Computed values

Ga2NP in P-6m2 by rev-vdW-DF2 → atomic volume 17.8 Å3/atom
Mo3WS8 in Imm2 by PET-OMAD-S+D3(BJ) (machine-learned potential) → atomic volume 16.3 Å3/atom
SrSbSe2F in P4/nmm, +1.2% biaxial strain in the (001) plane by r²SCAN+D3(BJ) → atomic volume 24.1 Å3/atom
TaNbN2 in Imm2, +3% biaxial strain in the (001) plane by PET-MAD-S 1.6 (machine-learned potential) → atomic volume 11.4 Å3/atom
ZrN in Fm-3m, at 9 GPa by GGA-PBEsol → atomic volume 11.4 Å3/atom [experimental value: ZrN (Fm-3m) at ambient pressure: volume = 11.99 Å³/atom (diffraction)]
orthorhombic Co1 Lu3 O6 in Cmc21, #36 by PBE+U → atomic volume 12.5 Å3/atom
In3NP2 in P3m1 by DFT-LDA → atomic volume 21.5 Å3/atom
PdCo5Al6 in C2/m by GGA-PBEsol → atomic volume 11.8 Å3/atom
rhombohedral Ge1 Si3 in R3m, #160 by GGA-PBEsol → atomic volume 20.6 Å3/atom
trigonal C3 Ta1 W1 Zr1 in P-3m1, #164 by GGA-PBEsol → atomic volume 11.2 Å3/atom
Zr3Al3C5 in P63/mmc, -1.5% biaxial strain in the (10-10) plane by r²SCAN → atomic volume 11.9 Å3/atom
orthorhombic Ca1 O6 Sr1 Zr2 in Imm2, #44 by rigid-ion Morse (force field) → atomic volume 13.6 Å3/atom
monoclinic Ge1 Si1 Ti1 in C2/c, #15, +1.5% uniaxial strain parallel to [100] by PET-OMAD-S (machine-learned potential) → atomic volume 14.8 Å3/atom
trigonal Mg2 O3 Zn1 in P-3m1, #164 by RPBE → atomic volume 10.1 Å3/atom
calcite-type aluminum orthoborate in R-3c, #167 by GGA-PBEsol → atomic volume 7.9 Å3/atom [experimental value: volume = 7.91 Å³/atom (diffraction)]
Sc2SeTe2 in R3m by DFT-LDA → atomic volume 26.2 Å3/atom